Calculated properties

With r2SCAN meta-GGA, we obtain for ZrGeO4 [P4/nbm] a V/N of 10.4 A^3/atom. Measurements on ZrGeO4 (I41/a) find a volume of 10.41 Å³/atom (diffraction). Calculations on LaFeAl2O6 [I-42m] with DFT (PBEsol) (remark: not the ground state) yield a hole effective mass mh* harmonically averaged over directions of 0.898 mₑ and a largest single-site spin moment (m_max) of 3.704 Bohr magnetons. Calculations on ZrOTe [F-43m] with GW (G₀W₀@LDA) yield a theoretical band gap of 0.91 eV. With r2SCAN meta-GGA, we obtain for Ta4NbW3C4 [Pm] an enthalpy of formation of -0.46 eV per atom. With DFT-LDA, we obtain for Ca2CdSnS4 [P4/mmm] (same cell size and shape as Ca2CdZnS4) a density of states within about 0.2 eV of the Fermi energy of 0.086 states/eV per atom. Calculations on AgBiTeCl2 [Cmcm] with DFT-LDA yield a CBM effective mass of 0.26 mₑ. Calculations on WMoN [R3m] with r2SCAN meta-GGA yield a density of states within about 0.2 eV of the Fermi energy of 0.525 states/eV per atom and an average Fermi velocity of 3.999 10⁵ m/s. With optB88-vdW, we obtain for PtZnSi [F-43m] a density of states within about 0.2 eV of the Fermi energy of 0.392 states/eV per atom and an average Fermi velocity of 10.05 10⁵ m/s.